Computed values

Crystal; Symmetry; Case; Functional; Remark; net magnetization [μB per atom]; measured
TaRuC2; No. 123; -; SCAN; -; 0.20; -
VTaSe4; P-6m2; +1.6% biaxial strain in the (0001) plane, other dimensions held; r²SCAN; -; 0.16; -
FeCo2Ge; No. 225; in the FeCo2In lattice; GGA-PBE; -; 1.49; unstrained FeCo2Ge (full-Heusler, Fm-3m): saturation moment per atom 1.435 μB
KFeZr2O6; No. 38; -; GGA-PBE; not the ground state; 0.50; -
SrNiSi2O6; C2/c; -; GGA-PBE; -; 0.20; -
FeAl2F9; No. 164; -; GGA-PBE; -; 0.42; -
FeTe; Cmme; +1.2% biaxial strain in the (001) plane; rev-vdW-DF2; -; 0.00; -
IrCo2Ni; No. 156; -; GGA-PBEsol; -; 1.13; -
CsKMnH6; No. 216; -; GGA-PBE; -; 0.33; -
WVO4; No. 65; +1.2% [100] uniaxial strain; GGA-PBE; -; 0.35; -
double perovskite Ba2CoWO6; -; +0.75% (001) biaxial strain; GGA-PBE; -; 0.30; unstrained Ba2CoWO6 (Fm-3m): saturation moment per atom 0.21 μB (in a saturating field, 1.6 K, pulsed-field magnetization)
TiVS4; No. 164; -; LDA (VWN); -; 0.04; -
KV3O8; No. 11; -; r²SCAN; -; 0.00; -
LaNi4Cu; No. 187; -; optB88-vdW; -; 0.09; -
Mn2NiZn; No. 123; -; GGA-PBE; -; 1.89; -
Fe4CoNi; No. 38; -; GGA-PBE; -; 2.17; -
B1 ErS; -; -; GGA-PBE; not the ground state; 1.12; -
MnPtAgPb; No. 216; -; GGA-PBEsol; -; 1.07; -
TaTi3O8; No. 65; -; GGA-PBE; doubtful: the smearing may have much effect on the result; 0.07; -
LaMn9P4; No. 140; -; GGA-PBE; -; 0.10; -
CrS2; No. 164; -2.4% [1-100] uniaxial strain; rev-vdW-DF2; -; 0.68; -
SrCo2P2; I4/mmm; -; r²SCAN; -; 0.17; -
Sr2MnO4; I4/mmm; -; rSCAN; -; 0.00; -
PdFePt2Ni4; No. 47; -; GGA-PBEsol; -; 0.80; -
TiBiFe2O6; No. 146; -; GGA-PBEsol; -; 0.01; -
Mn2CrGaO5; No. 194; -; PBE+U; -; 1.44; -
α-LiFePO4; -; +1.5% strain along [100], no Poisson relaxation; BLYP; not the ground state; 0.57; unstrained LiFePO4 (orthorhombic olivine, Pnma): saturation moment per atom 0.6286 μB (single crystal, in a saturating field, 5 K, pulsed-field magnetization)
MnMgOS; Cm; -; GGA-PBE; -; 0.00; -
CrZrHfN3; No. 156; in the CrTiHfN3 lattice; r²SCAN; -; 0.00; -
CuF; No. 139; -; WC; -; 0.00; -
VS2; -; 2D sheet, in the VSe2 lattice; HSE; -; 0.33; -
CrNbF6; No. 139; +1.5% (001) biaxial strain; PBE+U; -; 0.38; -